Computed values

monoclinic Ni3PtSi4 (Pm), -1% (100) biaxial strain; PET-OMat-S (machine-learned potential); volume: 12.9 Å³/atom
orthorhombic In2ClI (Amm2); DFT-LDA; hole mass (harmonic mean over directions): 0.222 m_e
orthorhombic PdPtW (Imm2), -3.6% (001) biaxial strain, out-of-plane dimension fixed; r2SCAN meta-GGA; density of states within about 0.2 eV of the Fermi level: 0.492 states/eV per atom; mean Fermi velocity: 5.667 10⁵ m/s
monoclinic PdPt3Si4 (Pm), sheared by +3.6% between the [001] and [100] axes; SevenNet-0 (machine-learned potential); energy relative to the unstrained cell: 3.313 meV/atom; shear stress: 1.921 GPa
trigonal Zn4S3Se (P3m1), -1% [11-20] uniaxial strain; PET-OMat-S (machine-learned potential); energy relative to the unstrained cell: 0.561 meV/atom; uniaxial stress, positive in tension: -0.867 GPa
tetragonal BAlSb2 (P-4m2), -1.2% [110] uniaxial strain; MACE-MPA-0 (machine-learned potential) (remark: without LO-TO splitting); highest zone-center phonon frequency: 411 cm-1
monoclinic Pb6S3SeTe2 (C2/m), -1% (100) biaxial strain; DFT (PBE); volume: 29.8 Å³/atom
BP (Fmm2); GFN1-xTB (tight binding); energy relative to the zinc blende structure: 518.4 meV/atom
cubic AlSb (Pa-3); LAK; volume: 28.4 Å³/atom; vs experimental value: AlSb (F-43m): volume = 28.86 Å³/atom (diffraction)
TiBr2, two-dimensional (2D) nanosheet, uniaxial Δa/a_0 = -1.2%, with a the shortest lattice vector; r2SCAN+rVV10; ionization energy: 4.65 eV
hexagonal SiGe (P-6m2), +0.8% (10-10) biaxial strain; DFT (PBE); lowest optical phonon at the zone centre (negative if imaginary): 52.80 cm⁻¹
Pt6CuSi (P4/mmm), at 1.5 GPa; SevenNet-0 (machine-learned potential); volume: 14.8 Å³/atom
Sb4Se3Te3, sheet; r2SCAN meta-GGA (remark: doubtful); hole mass (harmonic mean over directions): 1.012 m_e
cubic AlLaO3, -0.8% [111] uniaxial strain; HSE06@PBE; computed smallest direct gap: 5.289 eV; vs experimental value: unstrained AlLaO3 (rhombohedral perovskite, R-3c): band gap = 5.5 eV (single crystal, 300 K, VUV optical absorption)
Sc2SeTe2, two-dimensional (2D) nanosheet; DFT (PBE); mean in-plane Young's modulus of the sheet: 69.85 N/m
hexagonal MoWP2Br2 (P-6m2); PW91; density of states within about 0.2 eV of the Fermi level: 0.914 states/eV per atom
wurtzite InAs (P63mc), +3% biaxial strain in the (0001) plane; DFT-LDA; volume: 28.7 Å³/atom; vs experimental value: unstrained InAs (F-43m): volume = 27.79 Å³/atom (diffraction)
LaGdCu2O4 (C2/m); DFT (PBE); formation energy: -2.34 eV/atom
trigonal MoWTa (P3m1); PW91; density of states within about 0.2 eV of the Fermi level: 0.480 states/eV per atom; mean Fermi velocity: 7.160 10⁵ m/s
trigonal TiSiC2 (P3m1); DFT (PBE); hole mass (harmonic mean over directions): 1.568 m_e; shear modulus (Hill average): 77.28 GPa; Young's modulus (Hill average): 202.9 GPa; elastic constant C11: 329.1 GPa; elastic constant C12: 109.8 GPa
TiAl3-type TaPd3; DFT (PBEsol); elastic Debye temperature: 363.1 K
monoclinic Al4GaInN6 (Cm); DFT (PBE); computed band gap: 2.50 eV
InNi2Sb (P-6m2); SevenNet-0 (machine-learned potential); lowest optical phonon at the zone centre (negative if imaginary): 107.1 cm⁻¹
tetragonal Sn2ZrNbO8 (P-4m2); MACE-MPA-0 (machine-learned potential) (remark: without LO-TO splitting); highest zone-center phonon frequency: 640 cm-1